In the lab, Al0.4Ga0.6Sb (alloy, F-43m) shows a band gap of 1.16 eV (300 K, cast ingot, p-type 8.6e17 to 2.8e18 cm-3, optical).
Q: What does r2SCAN give for Ga$_{3}$Al$_{2}$Sb$_{5}$ (gallium aluminum antimonide) [C2]?
A: The calculated smallest direct gap is 1.011 eV.

Task: estimate the PBE result for intermetallic Ti$_{6}$GaPb [P$\bar{6}$m2] (under uniaxial strain of +3% in the [11$\bar{2}$0] direction, other dimensions fixed) (remark: doubtful).
Answer: density of states within about 0.2 eV of the Fermi level 0.968 states/eV per atom

Q: What does MACE-MPA-0 (machine-learned potential) give for TaPt$_{6}$GeSi [P$\bar{6}$] (remark: doubtful: it relaxed to a cell whose proportions differ from the given one's by over 8%)?
A: The formation energy is -0.4 eV/atom.

Task: estimate the PBEsol result for hafnium titanate [C2/m] (-3% uniaxial strain parallel to [010]).
Answer: energy relative to the unstrained cell 7.482 meV/atom and uniaxial stress, positive in tension -5.418 GPa

In experiments on unstrained CdTe (F-43m), the volume is 34.01 Å³/atom (diffraction).
Q: What does PBE+D3(BJ) give for zinc-blende CdTe [F-43m] (+1.2% uniaxial strain along [001])?
A: The volume is 35 Å³/atom.

Task: estimate the PBE result for Ag$_{6}$CTe [P$\bar{6}$m2].
Answer: density of states within about 0.2 eV of the Fermi level 0.270 states/eV per atom

Experimentally, unstrained CaF2 (Fm-3m) has a smallest direct gap of 12.1 eV (far-UV reflectance).
Task: estimate the LDA result for CaF2 [Fm-3m] (-0.75% uniaxial strain along [110]).
Answer: calculated smallest direct gap 7.210 eV

Q: What does PBEsol give for La2PtTiS6 [Fm-3m]?
A: The density of states within about 0.2 eV of the Fermi level is 0.412 states/eV per atom.

Task: estimate the PBE result for Sr$_{3}$Zr$_{2}$O$_{7}$ (strontium zirconium oxide) [I4/mmm] (constrained to the Sr$_{3}$Ti$_{2}$O$_{7}$ lattice).
Answer: mean distance to the nearest neighbour 2.116 Å and mean distance from the Zr site to its 6 nearest neighbours 2.002 Å

Task: estimate the PBE+D3(BJ) result for WSSe [Cm] (under biaxial strain of -1.6% in the (100) plane).
Answer: lattice constant a 25.72 Å, lattice constant b 3.165 Å, lattice constant c 5.479 Å, density 8.990 g/cm³, mean distance to the nearest neighbour 2.441 Å and shortest distance from W to its first shell of neighbours 2.396 Å

Q: What does WC give for Li$_{2}$Na$_{2}$OSe [R3m] (under 12 GPa)?
A: The calculated smallest direct gap is 2.225 eV.

Task: estimate the PBEsol result for ZrMoTi$_{2}$Si$_{4}$ (zirconium molybdenum titanium silicide) [Pmmm].
Answer: density of states within about 0.2 eV of the Fermi level 0.557 states/eV per atom

Experimentally, LaIn3 (Pm-3m) has a Debye temperature of 168.5 K (calorimetric, from lattice specific heat above 20 K).
Q: What does PBE give for intermetallic LaIn$_{3}$ [Pm$\bar{3}$m]?
A: The elastic constant C44 is 30.06 GPa, the Poisson's ratio (Hill average) is 0.265, the longitudinal speed of sound in a polycrystal is 3.460 km/s, the transverse speed of sound in a polycrystal is 1.958 km/s and the elastic Debye temperature is 214.6 K.

Q: What does PBEsol give for CaAgGe [P-62m]?
A: The density of states within about 0.2 eV of the Fermi level is 0.495 states/eV per atom.

Q: What does PBEsol give for CaZrTa2O8 [C2] (-1% biaxial strain in the (100) plane)?
A: The longest distance from Zr to its first shell of neighbours is 2.359 Å and the strain normal to the (100) plane is 0.675 %.

Q: What does r2SCAN give for InGa3O6 [R-3] (R-3 order with 12% unlike pairs)?
A: The formation energy is -2.0 eV/atom.

Task: estimate the PET-OMat-S (machine-learned potential) result for Ga4AsSb2P [Pm].
Answer: shear modulus (Hill average) 32.03 GPa, Young's modulus (Hill average) 79.87 GPa, Poisson's ratio (Hill average) 0.247, Vickers hardness (empirical estimate) 4.836 GPa, longitudinal speed of sound in a polycrystal 4.372 km/s and transverse speed of sound in a polycrystal 2.534 km/s

Task: estimate the PBEsol result for AlTiIn$_{2}$SbAs$_{3}$ [Cm].
Answer: density 5.088 g/cm³, mean distance to the nearest neighbour 2.540 Å, lattice constant a 13.65 Å, lattice constant b 4.224 Å, lattice constant c 7.520 Å and β of the conventional cell 101.4 °

Task: estimate the PBE result for SnZrCaPbO$_{6}$ [F$\bar{4}$3m] (remark: doubtful).
Answer: hole mass (harmonic mean over directions) 1.481 m_e

Task: estimate the PBE result for Ba$_{3}$TiO$_{5}$ (barium titanium oxide) [I4/mcm] (under biaxial strain of +0.5% in the (110) plane).
Answer: volume 18 Å³/atom

Task: estimate the PBE result for In$_{3}$GaO$_{6}$ (indium gallium oxide) [R3].
Answer: calculated smallest direct gap 1.278 eV

Task: estimate the PBE result for Y$_{8}$Fe$_{5}$B$_{12}$ (yttrium iron boride) [Imm2].
Answer: volume 14 Å³/atom

Q: What does HSE06 give for W$_{2}$MoSi$_{6}$ (tungsten molybdenum silicide) [C222]?
A: The calculated band gap is 0.4 eV.

Q: What does LDA give for AlGaNAs [P3m1] (+4.5% uniaxial strain parallel to [1$\bar{1}$00])?
A: The density of states within about 0.2 eV of the Fermi level is 0.122 states/eV per atom.

In the lab, BiNbO4 (Pnna) shows an optical gap of 3.08 eV (at an unstated temperature, by diffuse reflectance, on a polycrystal).
Task: estimate the HSE06 result for bismuth niobate [Pnna].
Answer: calculated band gap 4.4 eV

Q: What does PBEsol give for intermetallic Fe$_{2}$Pd [I4/mmm] (constrained to the Fe$_{2}$Ni lattice)?
A: The density of states within about 0.2 eV of the Fermi level is 1.246 states/eV per atom and the mean Fermi velocity is 3.230 10⁵ m/s.

Q: What does PBEsol give for a 2D sheet of BiTaSe$_{4}$ (bismuth tantalum selenide) (in-plane uniaxial ε = +1%, ⊥ shortest lattice translation)?
A: The density of states within about 0.2 eV of the Fermi level is 0.281 states/eV per atom, the energy relative to the unstrained cell is 0.591 meV/atom and the uniaxial stress, positive in tension is 0.584 N/m.

Q: What does SCAN give for a 2D sheet of W$_{3}$S$_{4}$Se$_{2}$ (remark: doubtful)?
A: The ionization potential is 5.4 eV.

When TiB2 (P6/mmm) is measured, the bulk modulus is 251 GPa (298 K, adiabatic).
Q: What does PBE give for AlB2-type titanium diboride [P6/mmm]?
A: The bulk modulus is 253 GPa.

Task: estimate the PBE+D3(BJ) result for hafnium tetrachloride [P2/c] (under uniaxial strain of +1% in the [001] direction, other dimensions fixed).
Answer: electron effective mass 2.79 m_e

Task: estimate the PBEsol result for intermetallic Ag$_{5}$CuSn$_{2}$ [Pmm2] (-4.5% uniaxial strain parallel to [100]).
Answer: lattice constant a 4.500 Å, lattice constant b 5.853 Å, lattice constant c 5.289 Å, density 10.02 g/cm³, mean distance to the nearest neighbour 2.814 Å and shortest distance from Cu to its first shell of neighbours 2.790 Å

Task: estimate the SevenNet-l3i5 (machine-learned potential) result for Al2GaInSe6 [R3].
Answer: elastic constant C44 7.88 GPa, Poisson's ratio (Hill average) 0.410, longitudinal speed of sound in a polycrystal 3.692 km/s, transverse speed of sound in a polycrystal 1.440 km/s and elastic Debye temperature 171.1 K